First-principles data

| Formula | Space group | Case | Functional | Result | observed |
|---|---|---|---|---|---|
| rock salt lead(II) selenide | Fm-3m | - | PBEsol | Voigt–Reuss–Hill shear modulus 30.30 GPa; aggregate Young's modulus Y (VRH) 76.55 GPa; single-crystal elastic constant C11 138.5 GPa; single-crystal elastic constant C12 11.53 GPa; single-crystal elastic constant C44 17.54 GPa | shear modulus 25.3 GPa (300 K, from measured sound speeds, ultrasonic pulse-echo), Young's modulus 65.2 GPa (rock salt, ultrasonic sound velocity), C11 123.7 GPa (rock salt, 298 K), C12 19.3 GPa (300 K), C44 15.9 GPa (rock salt, 298 K) |
| zirconium monogermanide (ZrGe) | Fm-3m | - | PBEsol | D(E) averaged from about 0.2 eV below to about 0.2 eV above EF 0.244 states/eV per atom; average Fermi velocity 4.773 10⁵ m/s | - |
| galena (lead sulphide) | Fm-3m | +2.25% biaxial strain parallel to (001) | LDA | elastic strain energy 12.71 meV per atom; avg. in-plane stress (+ = tension) 3.423 GPa | - |
| RhNb | Pmma | - | PBE | D(E) averaged from about 0.2 eV below to about 0.2 eV above EF 1.017 states/eV per atom; average Fermi velocity 3.998 10⁵ m/s | - |